DFT results

PBEsol run on rock-salt silver(I) chloride in No. 225 finished: direction-averaged hole mass mh (harmonic mean) = 0.632 m₀, modulus of rigidity (Hill average) = 7.75 GPa, E_VRH = 22.25 GPa, elastic tensor component C11 = 77.80 GPa, elastic tensor component C12 = 46.12 GPa; vs measured: shear modulus 8.1 GPa (rocksalt), Young's modulus 20 GPa, C11 60 GPa (NaCl structure), C12 36 GPa (single crystal, 298 K)
PBEsol run on MgMoIr2 in P4/mmm finished: elastic Debye temperature θD = 395.1 K
HSE06+D3 run on orthorhombic antimony triselenide in No. 62 finished: V/N = 28 Å³ per atom; vs measured: volume 26.92 Å³/atom (diffraction)
HSE06 run on Na₄AuIBrCl in No. 10, +1.6% strain applied along the [001] axis finished: computed Eg (direct) = 2.849 eV
SevenNet-l3i5 (machine-learned potential) run on SrMgBiH in P4/nmm finished: enthalpy of formation = -0.6 eV per atom
MACE-MPA-0+D3(BJ) (machine-learned potential) run on RbNa2SbO4 in I-42m finished: elastic tensor component C44 = 19.52 GPa, VRH Poisson's ratio = 0.307, vL (polycrystal) = 4.255 km/s, S-wave velocity of the polycrystalline material = 2.247 km/s, elastic Debye temperature θD = 290.4 K
HSE06+BSE run on FrCdCl₃ in No. 221, shear strain of +0.75% between the [110] and [001] directions finished: refractive index at 589 nm including excitonic effects = 2.022
r²SCAN run on In₆ZnGeN₈ in No. 111 finished: enthalpy of formation = -0.1 eV per atom
MACE-MPA-0 (machine-learned potential) run on Co₂Al₂Si in No. 164 finished: lowest optical phonon frequency at Γ (imaginary shown as negative) = 198.5 1/cm
rev-vdW-DF2 run on ZnSiN2 in R3m, -1% biaxial strain in the (10-10) plane finished: computed Eg (direct) = 0.663 eV
PBEsol+U run on LiCo₂GaSe₄ in No. 121 finished: maximum local spin moment = 2.465 μ_B
PBEsol run on MnCo₂Pb₃ in No. 65 finished: compression modulus = 97 GPa